Calculated properties

With DFT-r2SCAN, we obtain for a (210) slab of cubic ruthenium(VIII) oxide an E_surf of 0.07 J/m2.

Calculations on zinc aluminate spinel with G₀W₀@r2SCAN (with r2SCAN's spin-orbit coupling added) yield a theoretical E_g^dir (G0W0+SOC) of 7.28 eV and a theoretical energy of the minimum direct gap above E_g in G₀W₀ with SO coupling of 0.02 eV.

Calculations on hexagonal gallium(II) telluride (ISPIN = 1) with r2SCAN+rVV10 yield a theoretical band gap of 0.51 eV. Measurements on GaTe (P63/mmc) find a smallest direct gap of 1.45 eV (film, optical transmission).

Calculations on Mn2P5O16 (P2/c) with DFT-r2SCAN yield a theoretical density of 2.83 g/cm³, an energy above the convex hull of competing phases of 10 meV per atom and a cohesive energy E_c of 5.23 eV per atom.